DFT results

At the DFT-PBEsol level, HgAgRbS2 [I-4m2] (remark: without LO-TO splitting) shows a top zone-centre optical mode of 245 cm-1.
At the optB88-vdW level, PbHgSTe [R3m] (remark: without LO-TO splitting) shows a top zone-centre optical mode of 178 cm-1.
At the MACE-MPA-0 (machine-learned potential) level, GaPtZrLi [F-43m] (remark: without LO-TO splitting) shows a top zone-centre optical mode of 411 cm-1.
At the Stillinger-Weber (force field) level, ZnCd2S2Se [P3m1] (remark: without LO-TO splitting) shows a top zone-centre optical mode of 422 cm-1.
At the MACE-MPA-0 (machine-learned potential) level, AgBaCoH6 [F-43m] (remark: without LO-TO splitting) shows a top zone-centre optical mode of 1766 cm-1.
At the MACE-MPA-0 (machine-learned potential) level, Al6TeO12 [R-3] (remark: without LO-TO splitting) shows a top zone-centre optical mode of 757 cm-1.
At the DFT-r2SCAN level, RuPu [Pm-3m] (uniaxially strained by +0.8% along [110]) (remark: doubtful; without LO-TO splitting) shows a top zone-centre optical mode of 130 cm-1.
At the rVV10 level, C3H6N2S [P2_1/c] (P = 2 GPa) (remark: without LO-TO splitting) shows a top zone-centre optical mode of 3403 cm-1.
According to rVV10, C10H5FN2 [P-1] (at 1.5 GPa) (remark: without LO-TO splitting) has a top zone-centre optical mode of 3155 cm-1.
According to PET-OMat-S (machine-learned potential), TaTi5O12 [C2/m] (remark: without LO-TO splitting) has a top zone-centre optical mode of 765 cm-1.
According to PET-OMat-S (machine-learned potential), Zn6AgBa [P4/mmm] (remark: without LO-TO splitting) has a top zone-centre optical mode of 169 cm-1.
At the vdW-DF-C09 level, carbon ditelluride [Cmce] (P = 3 GPa) (remark: without LO-TO splitting) shows a top zone-centre optical mode of 917 cm-1.
At the DFT-r2SCAN level, Ta3Hf2Nb3C8 [P2/m] (remark: without LO-TO splitting) shows a top zone-centre optical mode of 705 cm-1.
According to PET-OMAD-S (machine-learned potential), Cu2InRh [Pmm2] (remark: without LO-TO splitting) has a top zone-centre optical mode of 242 cm-1.
At the BEEF-vdW level, Al3Cu2Ru [P-3m1] (remark: without LO-TO splitting) shows a top zone-centre optical mode of 316 cm-1.
At the PET-OMat-S (machine-learned potential) level, Cu4Pt5Ni [P4/mmm] (remark: without LO-TO splitting) shows a top zone-centre optical mode of 234 cm-1.
At the DFT-PBEsol level, PbB2Te4 [I422] (remark: without LO-TO splitting) shows a top zone-centre optical mode of 634 cm-1.
At the rVV10 level, C10HgMn2O10 [P-1] (biaxially strained by +1.5% in the (010) plane) (remark: without LO-TO splitting) shows a top zone-centre optical mode of 2047 cm-1.
At the PET-OMat-S (machine-learned potential) level, MoZrSi [P-62m] (remark: without LO-TO splitting) shows a top zone-centre optical mode of 397 cm-1.
Experiment gives unstrained NaF (Fm-3m) a highest zone-centre phonon of 250.5 cm⁻¹. According to DFT-PBEsol, villiaumite (sodium fluoride) (biaxially strained by -1.6% in the (001) plane) (remark: without LO-TO splitting) has a top zone-centre optical mode of 277 cm-1.
At the PET-OMAD-S (machine-learned potential) level, GaAl3Zn4Rh4Ir4 [P-42m] (remark: without LO-TO splitting) shows a top zone-centre optical mode of 361 cm-1.
According to DFT-PBEsol, Ag3RhCa4 [R-3m] (remark: without LO-TO splitting) has a top zone-centre optical mode of 210 cm-1.
According to PET-OMAD-S (machine-learned potential), Ba2PtCu [Amm2] (remark: without LO-TO splitting) has a top zone-centre optical mode of 152 cm-1.
At the PET-OMat-S (machine-learned potential) level, LiAuMn [I4mm] (remark: without LO-TO splitting) shows a top zone-centre optical mode of 399 cm-1.